Calculated properties

Task: estimate the MACE-MPA-0 (machine-learned potential) result for TiW2 (Fd-3m).
Answer: energy relative to the P-3m1 phase 148.0 meV atom⁻¹

Q: What does DD-r²SCANH+SOC give for AlGa3S2Se4 (Cm)?
A: The calculated direct band gap is 3.455 eV.

Task: estimate the DFT-LDA result for KRb3Br3ClF4 (Amm2).
Answer: orientationally averaged effective hole mass (harmonic average) 2.197 m₀

Task: estimate the vdW-DF-cx result for AgB (R-3m).
Answer: mean density of states in a window of roughly ±0.2 eV centred on EF 0.264 states/eV per atom

Task: estimate the r2SCAN meta-GGA result for Rb2CaClI3 (Immm).
Answer: highest Gamma-point phonon wavenumber of the calculated cell 285.6 cm⁻¹

Q: What does WC give for Cs2Rb2BeAsP (R3m)?
A: The highest Gamma-point phonon wavenumber of the calculated cell is 812.0 cm⁻¹ and the energy relative to the composition-weighted average of Cs2Rb2BeP2 and Cs2Rb2BeAs2 in their R-3m forms is 0.379 meV atom⁻¹.

Task: estimate the GGA-PBEsol result for ZrTiCu (P4/mmm).
Answer: enthalpy of formation -0.1 eV per atom

Q: What does GGA-PBEsol give for Sn3InO (Pm-3m) (-2% biaxial strain in the (001) plane)?
A: The lowest zone-center optical phonon frequency (negative if imaginary) is -185.8 cm⁻¹.

Q: What does HSE03 give for LaAgSi (I4_1md)?
A: The mean density of states in a window of roughly ±0.2 eV centred on EF is 0.605 states/eV per atom.

Task: estimate the r2SCAN meta-GGA result for ZrIr2Li (P4/mmm) (in the unit cell of ZrIr2Zn).
Answer: phonon-induced electrical resistivity parallel to the basal plane at 300 K 18.77 μΩ cm, phonon resistivity ρph parallel to c at T = 300 K 41.17 μΩ cm, λe-ph 0.632 and electron MFP at 300 K 6.391 nm

Q: What does B3LYP give for ordered Mg0.2Cd0.8Te (I-4)?
A: The calculated direct band gap is 2.089 eV.

Task: estimate the HISS result for B3AlP2Sb2 (P3m1).
Answer: electron effective mass 0.32 m₀

Task: estimate the r2SCAN meta-GGA result for CsYLuF7 (Amm2) (in the unit cell of CsLuScF7) (remark: without LO-TO splitting).
Answer: highest phonon wavenumber at q = 0 (without LO–TO splitting) 558 cm⁻¹

Q: What does PBE0 give for Cs2KSbF6 (Fm-3m)?
A: The calculated VBM–CBM gap is 6.1 eV.

Q: What does PET-MAD-S 1.6 (machine-learned potential) give for Cd3Sb2 (P-3m1)?
A: The bulk modulus B is 45 GPa.

Q: What does HSE06 hybrid DFT give for BaZn2AlSn (Fmm2)?
A: The mean density of states in a window of roughly ±0.4 eV centred on EF is 0.286 states/eV per atom.

Q: What does r2SCAN meta-GGA give for Ga4In2PSb5 (P3m1) (+2.4% equibiaxial strain in (11-20), other strain components zero)?
A: The strain energy per atom is 12.48 meV atom⁻¹ and the average in-plane stress (tensile positive) is 2.700 GPa.

Task: estimate the rVV10 result for BiInS3 (Cmc2_1) (remark: without LO-TO splitting).
Answer: highest phonon wavenumber at q = 0 (without LO–TO splitting) 313 cm⁻¹

Task: estimate the mBEEF result for Pd3Zn (Pm-3m) (remark: doubtful).
Answer: mean density of states in a window of roughly ±0.2 eV centred on EF 0.975 states/eV per atom

Q: What does r2SCAN meta-GGA give for LiBaSH (P4/nmm)?
A: The electron effective mass is 0.43 m₀.

Task: estimate the GGA-PBEsol result for Pb4SnS5 (R-3m) (remark: without LO-TO splitting).
Answer: highest phonon wavenumber at q = 0 (without LO–TO splitting) 234 cm⁻¹

Q: What does DFT-LDA give for Au6Sb3Te2Se (Cm) (remark: doubtful: it includes the strain energy of another functional's geometry)?
A: The enthalpy of formation is -0.1 eV per atom.

Task: estimate the r²SCAN+SOC result for niobium digermanide (NbGe2) (I4/mmm) (in the unit cell of VGe2).
Answer: calculated VBM–CBM gap 0.0 eV
In experiments on unstrained NbGe2 (P6222), the band gap is 0 eV (a metal, no gap).

Task: estimate the GGA-PBEsol result for KRbLaBiSe4 (P2/m).
Answer: average volume per atom 31 Å^3/atom

Task: estimate the HSE06 hybrid DFT result for zinc indium telluride (ZnIn2Te4) (P-42m).
Answer: calculated direct band gap 1.456 eV
When ZnIn2Te4 (I-4) is measured, the smallest direct gap is 1.87 eV (reflectivity).

Task: estimate the r²SCAN+SOC result for RhRu3 (P6_3/mmc).
Answer: average volume per atom 14 Å^3/atom

Q: What does r²SCAN+rVV10 give for Mg2Y3Sc (P4/mmm)?
A: The mean density of states in a window of roughly ±0.2 eV centred on EF is 1.356 states/eV per atom.

Q: What does HSE06 hybrid DFT give for VWP2 (P-3m1) (remark: without LO-TO splitting)?
A: The highest phonon wavenumber at q = 0 (without LO–TO splitting) is 469 cm⁻¹.

Task: estimate the GGA-PBEsol result for Ca6ZrSe2S6 (Fm-3m).
Answer: orientationally averaged effective hole mass (harmonic average) 0.572 m₀, G_Hill 34.30 GPa, VRH Young's modulus 84.30 GPa, elastic modulus C11 114.7 GPa and elastic modulus C12 20.40 GPa

Task: estimate the r2SCAN meta-GGA result for C38-type MnGeAl.
Answer: enthalpy of formation 0.2 eV per atom

Q: What does HISS give for hexagonal Sb2Te (P-3m1) (uniaxial [1-100] strain of +1.6%, laterally clamped) (remark: doubtful)?
A: The calculated direct band gap is 0.299 eV.

Q: What does optB88-vdW give for AgAuAl2Se4 (I-4)?
A: The average volume per atom is 26 Å^3/atom.